DFT results

formula; symmetry; system; method; remark; result; measured
KP3; I4/mcm, no. 140; -; r²SCAN0; -; theoretical VBM–CBM gap 2.1 eV; -
Mn2Ge; P63/mmc; -1% biaxial strain in the (0001) plane; SevenNet-0 (machine-learned potential); -; volume 13 Å³ per atom; -
NaBO2; Cmc2_1, no. 36; -3% [010] uniaxial strain; LDA; doubtful: it relaxed to a cell whose proportions differ from the given one's by over 8%; volume 12 Å³ per atom; unstrained NaBO2 (R-3c): volume = 11.08 Å³/atom (diffraction)
Pd2PtAg; P4/mmm, no. 123; -; HSE06; -; volume 16 Å³ per atom; -
Y3GaSe2; Immm, no. 71; biaxially strained by -2% in the (001) plane; HSE06; -; "DOS near E_F (about ±0.2 eV) 0.158 states/eV per atom; total energy per atom referenced to zero strain 8.925 meV/atom; mean in-plane normal stress in the tension-positive convention -2.988 GPa"; -
layered hexagonal MgMoN2; -; -; HSE06; -; lowest zone-centre optic mode frequency (negative when imaginary) 124.1 cm^-1; -
Zn3MoO6; R3; -; PBEsol; -; volume 11 Å³ per atom; -
YVN2; R-3m; -; PBEsol; -; bulk modulus K 238 GPa; -
Cs2PbCl4Br2; I4/mmm; -; PBEsol; without LO-TO splitting; ω_max(Γ) 243 cm^-1; -
Ba2AgO2Cl; R-3m; -; LDA+U; -; theoretical VBM–CBM gap 2.7 eV; -
CuAlSe2; P-4m2; on the lattice of CuAlS2; r2SCAN; -; "average nearest-neighbor distance ⟨d_NN⟩ 2.276 Å; Se-site bond length averaged over the 4 nearest neighbours 2.283 Å"; -
CdO; I4/m, no. 87; +2.4% [100] uniaxial strain; LDA; -; theoretical smallest valence-to-conduction band gap at the same k-point 0.160 eV; unstrained CdO (Fm-3m): smallest direct gap = 2.28 eV
RbLiSnCl6; P312, no. 149; biaxially strained by -1.6% in the (0001) plane; PBEsol; without LO-TO splitting; ω_max(Γ) 324 cm^-1; -
TaRu; P4/nmm, no. 129; lattice fixed to that of VRu; LAK; -; "DOS near E_F (about ±0.2 eV) 0.551 states/eV per atom; average electron speed at the Fermi level 5.062 10⁵ m/s"; -
AuIrTe2; R-3m; -; WC; doubtful: it includes the strain energy of another functional's geometry; formation energy per atom 0.0 eV atom⁻¹; -
ordered Sn0.125Si0.875; Pmm2, no. 25; at 1.5 GPa; HSE12; -; theoretical VBM–CBM gap 1.0 eV; -
La2Ga2O2Se3S; Pmc2_1, no. 26; -; HSE12s+SOC; -; electron effective mass m* 0.50 m_e; -
CaLaZnNbO6; P1, no. 1; -; SevenNet-0 (machine-learned potential); -; bulk modulus K 132 GPa; -
LaCuSe2; C2/m, no. 12; -; r2SCAN; -; "G_H 21.21 GPa; E_VRH 56.13 GPa; Poisson's ratio ν_H in the Hill approximation 0.323; polycrystalline longitudinal sound velocity 3.754 km s⁻¹; polycrystalline shear wave velocity 1.918 km s⁻¹"; -
Ca2Sn3PbTe6; C2, no. 5; -; vdW-DF3-opt1; doubtful: it includes the strain energy of another functional's geometry; E_mix (ref. CaPb2Te3 and CaSn2Te3, both Immm) 0.751 meV/atom; -
Y2Pt3RhAl2; P3m1, no. 156; -; r²SCAN+rVV10; -; DOS near E_F (about ±0.2 eV) 0.458 states/eV per atom; -
MgAs2; Pna21; -; WC; -; formation energy per atom -0.2 eV atom⁻¹; -
ZnAl2ZrN4; Pm, no. 6; -; MS1; -; electron effective mass m* 0.35 m_e; -
Ba6Bi3IBr2; C2/m; -; ωB97X; -; theoretical VBM–CBM gap 5.1 eV; -